Simulation summary

1. Al3P2As in Imm2: r2SCAN (remark: without LO-TO splitting) highest optical phonon frequency at Γ 438 cm⁻¹
2. BeBa3N2O in P4/mmm: r2SCAN (remark: without LO-TO splitting) highest optical phonon frequency at Γ 1197 cm⁻¹
3. InPdPtSc in F-43m, -1.2% (111) biaxial strain: r2SCAN (remark: without LO-TO splitting) highest optical phonon frequency at Γ 226 cm⁻¹
4. TaZrSi4 in Cm: PBEsol (remark: without LO-TO splitting) highest optical phonon frequency at Γ 386 cm⁻¹
5. CuPt6Sb in Fm-3m: r2SCAN (remark: without LO-TO splitting) highest optical phonon frequency at Γ 195 cm⁻¹
6. LiC2HO2 in P-1, +3% uniaxial strain parallel to [100]: PBEsol (remark: without LO-TO splitting) highest optical phonon frequency at Γ 3087 cm⁻¹
7. CdN6 in C2, at 15 GPa: r2SCAN (remark: without LO-TO splitting) highest optical phonon frequency at Γ 2260 cm⁻¹
8. Al6VMo in P4/mmm: PET-MAD-S 1.6 (machine-learned potential) (remark: without LO-TO splitting) highest optical phonon frequency at Γ 411 cm⁻¹
9. Mg2Ag2Sr3P4 in P-3m1: r2SCAN (remark: without LO-TO splitting) highest optical phonon frequency at Γ 345 cm⁻¹
10. Hg2Y in P6/mmm: LDA (remark: without LO-TO splitting) highest optical phonon frequency at Γ 142 cm⁻¹
11. VRbTe3 in C222_1, at the lattice parameters of CsVTe3: MACE-MPA-0 (machine-learned potential) (remark: doubtful: it relaxed to a cell whose proportions differ from the given one's by over 8%; without LO-TO splitting) highest optical phonon frequency at Γ 238 cm⁻¹
12. Sr2AuNi2 in Immm: PBEsol (remark: without LO-TO splitting) highest optical phonon frequency at Γ 175 cm⁻¹
13. Sr2ZnPAs in Cmc21: PET-OMat-S+D3(BJ) (machine-learned potential) (remark: without LO-TO splitting) highest optical phonon frequency at Γ 264 cm⁻¹
14. ZrIrAuAl in F-43m: HSE12s (remark: without LO-TO splitting) highest optical phonon frequency at Γ 238 cm⁻¹
15. GaZnAu2In in P3m1: r2SCAN (remark: without LO-TO splitting) highest optical phonon frequency at Γ 158 cm⁻¹
16. Fe2Mn in Cmcm, +1.2% (100) biaxial strain: PBEsol (remark: without LO-TO splitting) highest optical phonon frequency at Γ 309 cm⁻¹
17. L21 AlRu2Nb, +1.6% uniaxial strain parallel to [001]: SevenNet-0 (machine-learned potential) (remark: without LO-TO splitting) highest optical phonon frequency at Γ 261 cm⁻¹
18. V4GaC2P in P-6m2: PET-OMAD-S (machine-learned potential) (remark: without LO-TO splitting) highest optical phonon frequency at Γ 690 cm⁻¹
19. PbRu in Pm-3m: r2SCAN (remark: without LO-TO splitting) highest optical phonon frequency at Γ 134 cm⁻¹
20. SnCu2MgSe4 in P-42m: LDA (remark: without LO-TO splitting) highest optical phonon frequency at Γ 316 cm⁻¹
21. MgZr2ScN in P4/mmm, +2.4% biaxial (001) strain at constant perpendicular cell length: PET-OMat-S (machine-learned potential) (remark: without LO-TO splitting) highest optical phonon frequency at Γ 492 cm⁻¹
22. InGeTe in R-3m, at the lattice parameters of InSnTe: LDA (remark: without LO-TO splitting) highest optical phonon frequency at Γ 227 cm⁻¹
23. delafossite CuInO2 in R-3m, +2.4% shear strain between [0001] and [1-100]: HSE06 (remark: without LO-TO splitting) highest optical phonon frequency at Γ 675 cm⁻¹ [expt.: unstrained CuInO2 (3-layer polytype, R-3m): highest zone-centre phonon 678 cm⁻¹ (powder, Raman)]
24. ordered Mg0.4Cd0.2Zn0.4Se in I-4m2: HSE06 (remark: without LO-TO splitting) highest optical phonon frequency at Γ 338 cm⁻¹